First-principles data

ScNi (Pm-3m); PBE0; formation energy from the elements -0.46 eV atom⁻¹; vs measured: formation enthalpy = -89.3 kJ/mol (give or take 0.024, by direct synthesis calorimetry)
Li3Al2 (R-3m, no. 166); r²SCAN; crystal cohesive energy 2.58 eV atom⁻¹
EuZnGeS4 (Fddd); RPBE; local spin moment on Eu 6.81 Bohr magnetons
tetragonal spinel Mn3O4; r2SCANh; bulk modulus B_0 148 GPa; vs measured: bulk modulus = 137 GPa (hausmannite, powder, isothermal, K' assumed 4, diamond anvil cell XRD)
Cs2HfF6 (P-3m1, no. 164); optB88-vdW; formation energy from the elements -3.67 eV atom⁻¹
zircon (ZrSiO4); PBE0; elastic constant C33 492 GPa; elastic constant C44 111 GPa; elastic constant C66 49.7 GPa; vs measured: C33 = 490 GPa (zircon, single crystal, set iii of three), C44 = 113.6 GPa (zircon, single crystal, set iii of three), C66 = 48.5 GPa (zircon, single crystal, set iii of three)
ceria (CeO2) (Fm-3m, no. 225); r2SCAN+D4; elastic constant C33 368 GPa; elastic constant C44 57.1 GPa; elastic constant C66 57.1 GPa; vs measured: C44 = 60 GPa (fluorite, single crystal, 298 K)
rhombohedral CrBr3; HSE06+D3 (remark: D3 may have made this false; without LO-TO splitting); highest Γ-point phonon frequency 319 cm-1; vs measured: highest zone-centre phonon = 278 cm⁻¹ (rhombohedral BiI3 type, single crystal, Raman spectroscopy)